DFT results

formula	symmetry	case	functional	remark	result	expt.
HfTiAl2	P4/mmm	Zr substituting for Hf, 1 in 8	r²SCAN	-	electronic DOS in a window of about ±0.4 eV centered on the Fermi energy 0.731 states/eV per atom	-
ScPtGa	#157	germanium dopant on a gallium site (GeGa), on 1 of 9 sublattice sites	HSE06	-	electronic DOS in a window of about ±0.4 eV centered on the Fermi energy 0.427 states/eV per atom	-
L12 FePd3	Pm-3m	Pt substituting for Fe, 1 in 8	HSE06	-	electronic DOS in a window of about ±0.4 eV centered on the Fermi energy 0.432 states/eV per atom; near-EF spin polarization -40.95 %; net spin magnetization integrated over the cell 32.18 μB; highest spin moment of any atom 3.823 μB	-
HfAuIn	P-6m2	Ag substituting for Au, 1 in 12	HSE06	doubtful	electronic DOS in a window of about ±0.4 eV centered on the Fermi energy 0.376 states/eV per atom	-
Cs2WSBr5	#107	nitrogen dopant on a sulfur site (NS), on 1 of 4 sublattice sites	r²SCAN	doubtful: the average over energy may be far from the value at the Fermi level itself, and can even change the other way	electronic DOS in a window of about ±0.4 eV centered on the Fermi energy 0.311 states/eV per atom	-
TiCoPdGa	#216	iron dopant on a cobalt site (FeCo), on 1 of 8 sublattice sites	r²SCAN+rVV10	-	electronic DOS in a window of about ±0.4 eV centered on the Fermi energy 0.381 states/eV per atom; near-EF spin polarization 37.24 %; net spin magnetization integrated over the cell 14.11 μB; highest spin moment of any atom 1.857 μB	-
Co2AuSe4	#141	neutral vacancy on the gold sublattice (VAu), 28-atom supercell	HSE06	-	electronic DOS in a window of about ±0.4 eV centered on the Fermi energy 0.328 states/eV per atom	-
MgWSe4	#13	-	PBEsol	-	electronic DOS in a window of about ±0.4 eV centered on the Fermi energy 0.304 states/eV per atom	-
Zr6NbRh5	C2/m	-	PBEsol	-	electronic DOS in a window of about ±0.4 eV centered on the Fermi energy 0.758 states/eV per atom	-
V2GaC	#194	arsenic dopant on a gallium site (As_Ga), on 1 of 8 sublattice sites	SCAN+rVV10	-	electronic DOS in a window of about ±0.4 eV centered on the Fermi energy 0.586 states/eV per atom	-
Pd2InO4	#15	zinc dopant on an indium site (ZnIn), on 1 of 4 sublattice sites	r²SCAN	-	electronic DOS in a window of about ±0.4 eV centered on the Fermi energy 0.404 states/eV per atom	-
Pd3Se4	#141	-	BEEF-vdW	-	electronic DOS in a window of about ±0.4 eV centered on the Fermi energy 0.564 states/eV per atom	-
Ti2PdAl8	#123	magnesium dopant on a titanium site (MgTi), on 1 of 8 sublattice sites	r²SCAN	-	electronic DOS in a window of about ±0.4 eV centered on the Fermi energy 0.427 states/eV per atom	-
hexagonal Fe3Ge	-	-	MS0	-	electronic DOS in a window of about ±0.4 eV centered on the Fermi energy 0.529 states/eV per atom; near-EF spin polarization -7.26 %; highest spin moment of any atom 2.262 μB	ordered moment = 2 μB (hexagonal kagome, Mn3Sn type, for Fe)
B2 VRu	Pm-3m	Cu substituting for V, 6.25% Cu	r²SCAN	-	electronic DOS in a window of about ±0.4 eV centered on the Fermi energy 1.225 states/eV per atom	-
Ti2WGe2	#127	neutral interstitial hydrogen (H_i), 30-atom supercell	HSE06	-	electronic DOS in a window of about ±0.4 eV centered on the Fermi energy 0.321 states/eV per atom	-
Heusler-type Mn3Si	-	antimony dopant on a manganese site (SbMn) (next to 8 Mn), on 1 of 24 sublattice sites	PBEsol	doubtful	electronic DOS in a window of about ±0.4 eV centered on the Fermi energy 0.981 states/eV per atom; near-EF spin polarization 61.36 %; net spin magnetization integrated over the cell 6.758 μB; highest spin moment of any atom 2.311 μB	-
HfZrCSb	#186	neutral carbon interstitial (C_i), 32-atom supercell	BLYP	-	electronic DOS in a window of about ±0.4 eV centered on the Fermi energy 0.454 states/eV per atom	-
Sr2Ag4ZnAl3	P-4m2	neutral Al vacancy (5-fold site), 40-atom cell	HSE06	-	electronic DOS in a window of about ±0.4 eV centered on the Fermi energy 0.449 states/eV per atom	-
ScGaAl	#187	germanium dopant on a gallium site (GeGa), on 1 of 12 sublattice sites	HISS	-	electronic DOS in a window of about ±0.4 eV centered on the Fermi energy 0.277 states/eV per atom	-
PrRu2P2	#139	-	HISS	-	electronic DOS in a window of about ±0.4 eV centered on the Fermi energy 0.254 states/eV per atom; near-EF spin polarization 2.50 %; highest spin moment of any atom 2.003 μB	-
Pd2B	#58	-	HSE06	-	electronic DOS in a window of about ±0.4 eV centered on the Fermi energy 0.206 states/eV per atom	-
Ti8Si2CN3	Cm	-	HSEsol	-	electronic DOS in a window of about ±0.4 eV centered on the Fermi energy 0.338 states/eV per atom; ΔH_mix relative to Ti4SiN2 (Cmcm) and Ti4SiC2 (Cmcm) -8.217 meV per atom	-
W2Ti3V3Si8	#25	molybdenum dopant on a tungsten site (Mo_W) (next to 6 Si, 2 Ti and 4 W), on 1 of 4 sublattice sites	HSE06	-	electronic DOS in a window of about ±0.4 eV centered on the Fermi energy 0.374 states/eV per atom	-
Ti3Ta2NbRu6	#42	vanadium dopant on a titanium site (site 3 of 3), on 1 of 6 sublattice sites	mBEEF	-	electronic DOS in a window of about ±0.4 eV centered on the Fermi energy 0.960 states/eV per atom; near-EF spin polarization 13.27 %; net spin magnetization integrated over the cell 2.746 μB; highest spin moment of any atom 2.004 μB	-
GdMnSi	#129	germanium dopant on a silicon site (GeSi), on 1 of 8 sublattice sites	PBEsol	-	electronic DOS in a window of about ±0.4 eV centered on the Fermi energy 0.843 states/eV per atom; near-EF spin polarization -20.39 %; net spin magnetization integrated over the cell 73.68 μB; highest spin moment of any atom 7.122 μB	-
Nb3CN2	#155	neutral vacancy on the niobium sublattice (VNb) (site 1 of 2), 48-atom supercell	PBEsol	-	electronic DOS in a window of about ±0.4 eV centered on the Fermi energy 0.369 states/eV per atom	-
Au9Ag2Sn	#123	neutral interstitial carbon (C_i), 24-atom supercell	r²SCAN	-	electronic DOS in a window of about ±0.4 eV centered on the Fermi energy 0.302 states/eV per atom	-
BaNiGa2	#63	copper dopant on a nickel site (CuNi), on 1 of 8 sublattice sites	r²SCAN+rVV10	-	electronic DOS in a window of about ±0.4 eV centered on the Fermi energy 0.527 states/eV per atom	-
MoIrCo2	#123	neutral antisite cobalt on the molybdenum sublattice (CoMo), 32-atom supercell	PBEsol	-	electronic DOS in a window of about ±0.4 eV centered on the Fermi energy 1.015 states/eV per atom; near-EF spin polarization -7.53 %; net spin magnetization integrated over the cell 9.521 μB; highest spin moment of any atom 1.906 μB	-
W2Mo7Pt3	Pm	Ti substituting for Mo (site 3 of 4), 1 in 14	HSE06	-	electronic DOS in a window of about ±0.4 eV centered on the Fermi energy 0.638 states/eV per atom	-
ZrGaSe	P4/nmm	P substituting for Se, 1 in 8	LDA	-	electronic DOS in a window of about ±0.4 eV centered on the Fermi energy 0.449 states/eV per atom	-